DFT results

Compound	Space group	Case	Theory	Remark	Result	observed
LaInO3	P63/mmc	+2.4% biaxial strain in the (0001) plane, other dimensions held	HSE06 hybrid DFT	-	calculated E$_{gap}$ 3.49 eV	-
Mg$_4$AuAg$_2$	R$\bar{3}$m	-	LDA (VWN)	-	electronic density of states near the Fermi level (within about 0.2 eV) 0.285 states/eV per atom	-
Au$_5$In	P$\bar{6}$2m	-	MS-B86bl	-	electronic density of states near the Fermi level (within about 0.2 eV) 0.286 states/eV per atom	-
LaCoZn	P$\bar{6}$m2	-	r2SCAN meta-GGA	doubtful: a missing or small moment may come from starting with too little spin, or none; without LO-TO splitting	ω$_{max}$(Γ) 212 1/cm	-
ScTi$_5$W$_2$Zn$_4$	I4/mmm	-	r2SCAN+D3(BJ)	-	total magnetic moment per atom 0.10 μB per atom	-
NbV$_2$Mn$_3$Al$_6$	Imm2	-	HSE06 hybrid DFT	-	volume 13.0 Å3/atom	-
CsRbAuF$_6$	Cm	-	PET-MAD-S 1.6 (machine-learned potential)	-	lowest zone-centre optic mode frequency (negative when imaginary) 65.80 1/cm	-
AlIn$_2$Se$_2$S$_2$	C2/m	-	SG4	-	electronic density of states near the Fermi level (within about 0.4 eV) 0.209 states/eV per atom; ΔH$_{mix}$ relative to In$_3$Se$_2$S$_2$ (C2/m) and Al$_3$Se$_2$S$_2$ (C2/m) 32.26 meV atom⁻¹	-
ScZrNi4Ga2	P-6m2	-	r2SCAN meta-GGA	-	electronic density of states near the Fermi level (within about 0.2 eV) 0.676 states/eV per atom	-
MgAl2O4 spinel	Fd-3m	+1.2% uniaxial strain along [111]	DFT-LDA	-	volume 9.3 Å3/atom	unstrained MgAl2O4 (Fd-3m): volume = 9.87 Å³/atom (diffraction)
PdIn$_2$	I4/mcm	-	HSE06 hybrid DFT	-	lowest zone-centre optic mode frequency (negative when imaginary) 77.62 1/cm	-
K2S	Pnma	-	r2SCAN+D4	-	ε$_s$ 8.1	-
Ba$_2$Ir	P6$_3$mc	-	HSE12	without LO-TO splitting	ω$_{max}$(Γ) 108 1/cm	-
Ta$_4$CuNiAl$_4$	Amm2	-	r2SCAN meta-GGA	-	calculated E$_{gap}$ 0.00 eV	-
ordered HfTa$_{0.5}$Nb$_{0.5}$Ge	P$\bar{4}$m2	-	PET-MAD-S 1.6 (machine-learned potential)	without LO-TO splitting	ω$_{max}$(Γ) 250 1/cm	-
YHfNO$_2$	I2$_1$2$_1$2$_1$	-	DFT (PBEsol)	-	formation energy per atom -2.96 eV atom⁻¹	-
LaCuS$_2$	P3m1	at 3 GPa	PET-OMAD-S (machine-learned potential)	-	volume 20.7 Å3/atom	LaCuS2 (P21/c) at ambient pressure: volume = 20.70 Å³/atom (diffraction)
ordered ZnS$_{0.25}$Se$_{0.5}$Te$_{0.25}$	C2/m	-	HSE06 hybrid DFT	-	formation energy per atom -0.49 eV atom⁻¹	-
LaCuSb	P6$_3$/mmc	-	MACE-MPA-0 (machine-learned potential)	-	volume 24.9 Å3/atom	-
Ge$_2$BiSbS$_5$	Cm	-	MGGAC	-	calculated minimum direct band gap 0.832 eV	-
thortveitite-type In$_2$Ge$_2$O$_7$	-	+2.4% shear strain between [100] and [010]	HSE06 hybrid DFT	-	calculated E$_{gap}$ 3.88 eV	unstrained In2Ge2O7 (C2/m): band gap = 4.43 eV
LuInSe$_2$	R3m	-	rVV10	-	hole eff. mass (directional harmonic avg.) 0.215 mₑ	-
LaGaO$_2$S	P4mm	-	rVV10	-	calculated minimum direct band gap 1.056 eV	-
Ru$_2$Cu	P$\bar{6}$m2	-	PET-OMat-S (machine-learned potential)	-	lowest zone-centre optic mode frequency (negative when imaginary) 62.38 1/cm	-